Computed values

The (10-10) surface of HfTiInN (P-3m1) (8.2 Å film) was studied in HSE, where its calculated band gap equals 0.00 eV.

Within GGA-PBEsol, Ni₃Ta (Fmmm, No. 69) is found to have a calculated band gap of 0.00 eV.

AsGdOZn(100) (P4/nmm, No. 129) (5.9 Å thick) was studied in GGA-PBEsol, where its calculated band gap equals 0.21 eV.

Within HISS+SOC, Au₂In₂Sn(010) (P2₁/m, No. 11) (7.1 Å thick) is found to have a calculated band gap of 0.00 eV.

Within HSE, orthorhombic FeLuO₃ (Pnma, No. 62) is found to have a calculated band gap of 2.18 eV. As measured, it has a band gap of 2.06 eV (orthorhombic perovskite, powder, UV-vis absorbance).

The (110) surface of CoNiCu3Al5 (P4mm) (6.2 Å film) was studied in HSEsol, where its calculated band gap equals 0.00 eV.

A (100) film of VRh8 (about 8 Å thick ({110} on the underlying cubic axes), with Ni for the outermost Rh) was studied in GGA-PBEsol, where its calculated band gap equals 0.00 eV.

AsBr₂Mg₂SbTe₄ (Cm, No. 8) was studied in GW (G₀W₀@r2SCAN), where its calculated band gap equals 1.84 eV.

InPd(001) (P2₁3, No. 198) (7.8 Å thick) was studied in GGA-PBEsol, where its calculated band gap equals 0.00 eV. When bulk InPd (B2, Pm-3m) is measured, the band gap is 0 eV (a metal, no gap).

LaMo₂O₈Y (I4̄m2, No. 119) was studied in HSE (remark: doubtful), where its calculated band gap equals 1.21 eV.

BHf₂N(100) (Cmcm, No. 63) (8.3 Å thick) was studied in HSE, where its calculated band gap equals 0.00 eV.

A free-standing 2D crystal of titanium trisulphide (TiS₃) (Cmcm, No. 63) (2 layers thick) was studied in HISS, where its calculated band gap equals 1.41 eV. Experiment gives bulk TiS3 (P21/m) a band gap of 0.9 eV (77 K, photocurrent spectroscopy).

Within HSE, Au₂SbSn₂(010) (Cmc2₁, No. 36) (18.8 Å thick) is found to have a calculated band gap of 0.00 eV.

Within AM05, the (10-10) surface of Zr6SnBi2 (P-62m) (6.7 Å film) is found to have a calculated band gap of 0.00 eV.

A (101̄0)-cut slab of Bi₂La₃Se (thickness ≈ 12 Å, indices referred to the ordered cell, As substituted for the outermost Bi) was studied in HSE, where its calculated band gap equals 0.00 eV.

Within PBEsol+DMFT, O₆TaTi₂(001) (P4₂/mnm, No. 136) (17.9 Å thick) is found to have a calculated band gap of 0.00 eV.

Within HSE, a (100) film of Y4Ru3Ni (about 7 Å thick ({110} on the underlying cubic axes), with Pt for the outermost Ni) is found to have a calculated band gap of 0.00 eV.

Cd₂I₇Tl₃ (Pbam, No. 55) was studied in HSE, where its calculated band gap equals 2.32 eV.

Within HSE, IrMg₄PtSi₂(112̄0) (P6̄m2, No. 187) (10.5 Å thick) is found to have a calculated band gap of 0.00 eV.

Within rev-vdW-DF2, Cd₃SeTe₄Zn₂ (R3m, No. 160) is found to have a calculated band gap of 0.42 eV.

Within GGA-PBEsol, AlHf₂N(112̄0) (R3̄m, No. 166) (6.3 Å thick) is found to have a calculated band gap of 0.00 eV.

AuTa₈ (I4/mmm, No. 139) was studied in HSE, where its calculated band gap equals 0.00 eV.

Within HISS, GeO₈Ti₂Zr(010) (Cmm2, No. 35) (9.9 Å thick) is found to have a calculated band gap of 3.40 eV.

A free-standing 2D crystal of In₂SeTe (P3̄m1, No. 164) (1 ML) was studied in rev-vdW-DF2, where its calculated band gap equals 1.05 eV.

Within DFT-LDA, MgRhZnZr(110) (F4̄3m, No. 216) (9.1 Å thick) is found to have a calculated band gap of 0.00 eV.

Al₈Co₃RuTa₂Ti₂ (Fmm2, No. 42) was studied in GGA-PBEsol, where its calculated band gap equals 0.00 eV.

Within DFT-LDA, Mn₃Ni₅Pt₂(110) (Pmmm, No. 47) (4.2 Å thick) is found to have a calculated band gap of 0.00 eV.

Within r²SCAN, the (110) surface of Ba2As (Fm-3m) (16.4 Å film) is found to have a calculated band gap of 0.00 eV.

NiP₂W(101̄0) (P6₃/mmc, No. 194) (5.7 Å thick) was studied in HSE, where its calculated band gap equals 0.00 eV.

MgPbSe₃Sn(112̄0) (P3m1, No. 156) (4.1 Å thick) was studied in HSE, where its calculated band gap equals 2.57 eV.

Br₂TaTe₂(010) (C2/m, No. 12) (12.5 Å thick) was studied in GGA-PBEsol, where its calculated band gap equals 0.00 eV.

Within GGA-PBEsol, the (010) facet of bismuth orthoniobate (BiNbO₄) (C2/c, No. 15) (16.8 Å thick) is found to have a calculated band gap of 2.50 eV. Experiment gives bulk BiNbO4 (phase not stated) a band gap of 2.6 eV.